First-principles data

crystal; space group; system; theory; remark; result; observed
SnCdCu2O4; #164; under 16 GPa pressure; GGA-PBEsol; -; cell volume per atom 13 Å³ per atom; -
ordered Sn0.625Ge0.375O; #44; (001) biaxial strain, ε = +2.25%; r²SCAN; doubtful; harmonic average of the effective mass of holes over crystal directions 1.468 m_e; -
Ta3NbC4; Pmm2; -; GGA-PBEsol; -; electronic density of states near the Fermi level (within about 0.2 eV) 0.850 states/eV per atom; -
H2NiO2; #164; under 2 GPa pressure; r²SCAN+rVV10; -; max. atomic spin moment ms 1.683 Bohr magnetons; H2NiO2 (beta, brucite type, P-3m1) at ambient pressure: ordered moment = 2 μB (powder, for Ni, neutron diffraction)